How well do first-principles methods describe orthorhombic ZnSiO3 pyroxene?

Volume
- calculated, r2SCAN meta-GGA: 11.08 Å³/atom
- calculated, r2SCANh: 11.01 Å³/atom
- lab: 10.91 Å³/atom (diffraction)

Formation energy
- calculated, r2SCAN meta-GGA: -2.461 eV/atom
- calculated, r2SCANh: -2.497 eV/atom
- lab: -1232 kJ/mol, or -2.554 eV/atom (formation enthalpy, orthorhombic)